Formula & Space group & Functional & Result & experimental value \\
\hline
HgPtPd4Gd2 & #47 & DFT (r2SCAN) & maximum atomic magnetic moment μ_max 7.01 μB; magnetisation μ_0M 0.00 T; magnitude of the spin polarization at the Fermi level 0.0 %; energy by which FM order is favored over the best competing order -5 meV per magnetic atom & - \\
CdCl2-type CoCl2 & #166 & PBEsol+DMFT at 600 K, paramagnetic & largest DMFT instantaneous local moment m_inst along the spin quantisation axis 2.89 μB; largest long-time local moment (z component, paramagnetic DMFT) 2.9 μB; PM-phase electronic gap within DMFT 3.9 eV & optical gap 3.35 eV (single crystal, charge-transfer absorption edge) \\
SnFe2NiS6 & #164 & DFT (r2SCAN) & ρ_calc 3.86 g/cm3; decomposition energy ΔE_d (compound minus competing phases) 28 meV atom⁻¹; cohesive energy per atom 3.99 eV/atom & - \\
LuTeF7 & #67 & r2SCAN+D4 & heat of formation -3.1 eV/atom & - \\
PdK2Cl4 & #123 & HSE06+D3 & heat of formation -1.6 eV/atom & formation enthalpy -1095 kJ/mol (298.15 K) \\
AgNa5Sb2 & #166 & r2SCAN+rVV10 & average volume per atom 27 Å3/atom & - \\
Yb2CH2 & #164 & DFT (r2SCAN) & maximum atomic magnetic moment μ_max 0.66 μB; magnetisation μ_0M 0.00 T; magnitude of the spin polarization at the Fermi level 0.0 %; energy by which FM order is favored over the best competing order -7 meV per magnetic atom & - \\
SBr2 & #144 & r2SCAN+D4 & calculated VBM–CBM gap 1.8 eV & - \\